Calculated properties

With r2SCAN, we obtain for tetragonal Zn2MgSr3 (space group P4/mmm, no. 123) a bare plasma frequency ωpl of 4.30 eV, a Fermi velocity vF (rms) of 5.59 ×10⁵ m/s, a product of electrical resistivity ρ and carrier mean free path λ of 16.8 ×10⁻¹⁶ Ω m², an ωp,min of 4.23 eV, a largest intraband plasma frequency of 4.33 eV and a best-axis ρλ of 15.9 ×10⁻¹⁶ Ω m².
Calculations on SrPd2Zn5 (space group Immm) with r2SCAN yield a bare plasma frequency ωpl of 5.55 eV, a Fermi velocity vF (rms) of 7.24 ×10⁵ m/s, a product of electrical resistivity ρ and carrier mean free path λ of 12.5 ×10⁻¹⁶ Ω m², an ωp,min of 5.12 eV, a largest intraband plasma frequency of 5.89 eV and a best-axis ρλ of 10.6 ×10⁻¹⁶ Ω m².
Calculations on monoclinic Hf2ScYP4 (space group P2/m, no. 10) with r2SCAN yield a bare plasma frequency ωpl of 5.18 eV, a Fermi velocity vF (rms) of 7.45 ×10⁵ m/s, a product of electrical resistivity ρ and carrier mean free path λ of 14.4 ×10⁻¹⁶ Ω m², an ωp,min of 4.99 eV, a largest intraband plasma frequency of 5.36 eV and a best-axis ρλ of 13.6 ×10⁻¹⁶ Ω m².
Calculations on Zr2IrGa2 (space group P4/mbm) with r2SCAN yield a bare plasma frequency ωpl of 3.15 eV, a Fermi velocity vF (rms) of 3.47 ×10⁵ m/s, a product of electrical resistivity ρ and carrier mean free path λ of 18.4 ×10⁻¹⁶ Ω m², an ωp,min of 2.64 eV, a largest intraband plasma frequency of 3.97 eV and a best-axis ρλ of 12.5 ×10⁻¹⁶ Ω m².
With r2SCAN+rVV10, we obtain for rhombohedral Sc3Te4 (space group R3m, no. 160) a bare plasma frequency ωpl of 2.13 eV, a Fermi velocity vF (rms) of 3.85 ×10⁵ m/s, a product of electrical resistivity ρ and carrier mean free path λ of 42.4 ×10⁻¹⁶ Ω m², an ωp,min of 0.19 eV, a largest intraband plasma frequency of 2.60 eV and a best-axis ρλ of 28.3 ×10⁻¹⁶ Ω m².
Calculations on monoclinic Ce4TlS8 (space group C2/m, no. 12) with r2SCAN+rVV10 yield a bare plasma frequency ωpl of 0.12 eV, a Fermi velocity vF (rms) of 0.12 ×10⁵ m/s, a product of electrical resistivity ρ and carrier mean free path λ of 411 ×10⁻¹⁶ Ω m², an ωp,min of 0.04 eV, a largest intraband plasma frequency of 0.16 eV and a best-axis ρλ of 258 ×10⁻¹⁶ Ω m².
Calculations on SrAu2Al2 (space group I4/mmm) with r2SCAN yield a bare plasma frequency ωpl of 5.76 eV, a Fermi velocity vF (rms) of 7.48 ×10⁵ m/s, a product of electrical resistivity ρ and carrier mean free path λ of 12.0 ×10⁻¹⁶ Ω m², an ωp,min of 4.40 eV, a largest intraband plasma frequency of 6.33 eV and a best-axis ρλ of 9.96 ×10⁻¹⁶ Ω m².
Calculations on hcp Ru (space group P63/mmc, no. 194) with r2SCAN yield a bare plasma frequency ωpl of 8.99 eV, a Fermi velocity vF (rms) of 7.29 ×10⁵ m/s, a product of electrical resistivity ρ and carrier mean free path λ of 4.59 ×10⁻¹⁶ Ω m², an ωp,min of 8.60 eV, a largest intraband plasma frequency of 9.72 eV and a best-axis ρλ of 3.83 ×10⁻¹⁶ Ω m². As measured, Ru (P63/mmc) has a product of resistivity and mean free path of 5.06 10⁻¹⁶ Ω m² (film, by Fuchs' model, Fuchs-Sondheimer fit of resistivity against thickness).
With r2SCAN, we obtain for orthorhombic InCdLi6 (space group Amm2, no. 38) a bare plasma frequency ωpl of 4.69 eV, a Fermi velocity vF (rms) of 7.28 ×10⁵ m/s, a product of electrical resistivity ρ and carrier mean free path λ of 17.1 ×10⁻¹⁶ Ω m², an ωp,min of 3.99 eV, a largest intraband plasma frequency of 5.25 eV and a best-axis ρλ of 13.8 ×10⁻¹⁶ Ω m².
With r2SCAN, we obtain for tetragonal MgBa5 (space group P4/mmm, no. 123) a bare plasma frequency ωpl of 2.04 eV, a Fermi velocity vF (rms) of 3.43 ×10⁵ m/s, a product of electrical resistivity ρ and carrier mean free path λ of 43.0 ×10⁻¹⁶ Ω m², an ωp,min of 1.48 eV, a largest intraband plasma frequency of 2.27 eV and a best-axis ρλ of 35.6 ×10⁻¹⁶ Ω m².
Calculations on orthorhombic AlPtNd (space group Pnma, no. 62) with r2SCAN yield a bare plasma frequency ωpl of 3.22 eV, a Fermi velocity vF (rms) of 3.69 ×10⁵ m/s, a product of electrical resistivity ρ and carrier mean free path λ of 20.0 ×10⁻¹⁶ Ω m², an ωp,min of 2.59 eV, a largest intraband plasma frequency of 3.62 eV and a best-axis ρλ of 17.3 ×10⁻¹⁶ Ω m².
With r2SCAN, we obtain for ScRu2Sn (space group P4/mmm) a bare plasma frequency ωpl of 4.72 eV, a Fermi velocity vF (rms) of 5.45 ×10⁵ m/s, a product of electrical resistivity ρ and carrier mean free path λ of 14.0 ×10⁻¹⁶ Ω m², an ωp,min of 4.50 eV, a largest intraband plasma frequency of 4.82 eV and a best-axis ρλ of 13.4 ×10⁻¹⁶ Ω m².
With r2SCAN, we obtain for tetragonal Fe2WV (space group P4/mmm, no. 123) a bare plasma frequency ωpl of 4.43 eV, a Fermi velocity vF (rms) of 3.58 ×10⁵ m/s, a product of electrical resistivity ρ and carrier mean free path λ of 10.4 ×10⁻¹⁶ Ω m², an ωp,min of 3.90 eV, a largest intraband plasma frequency of 4.67 eV and a best-axis ρλ of 9.49 ×10⁻¹⁶ Ω m².
Calculations on orthorhombic Ru6MnSi5 (space group Cmmm, no. 65) with r2SCAN yield a bare plasma frequency ωpl of 3.28 eV, a Fermi velocity vF (rms) of 4.69 ×10⁵ m/s, a product of electrical resistivity ρ and carrier mean free path λ of 23.3 ×10⁻¹⁶ Ω m², an ωp,min of 2.62 eV, a largest intraband plasma frequency of 4.17 eV and a best-axis ρλ of 13.5 ×10⁻¹⁶ Ω m².
With r2SCAN, we obtain for orthorhombic Ga8Ni3Ca3 (space group Immm, no. 71) a bare plasma frequency ωpl of 3.66 eV, a Fermi velocity vF (rms) of 5.05 ×10⁵ m/s, a product of electrical resistivity ρ and carrier mean free path λ of 19.8 ×10⁻¹⁶ Ω m², an ωp,min of 3.05 eV, a largest intraband plasma frequency of 4.51 eV and a best-axis ρλ of 12.6 ×10⁻¹⁶ Ω m².
With r2SCAN+rVV10, we obtain for orthorhombic ZnLa2Sb (space group Amm2, no. 38) a bare plasma frequency ωpl of 2.20 eV, a Fermi velocity vF (rms) of 2.63 ×10⁵ m/s, a product of electrical resistivity ρ and carrier mean free path λ of 30.0 ×10⁻¹⁶ Ω m², an ωp,min of 1.44 eV, a largest intraband plasma frequency of 3.14 eV and a best-axis ρλ of 16.4 ×10⁻¹⁶ Ω m².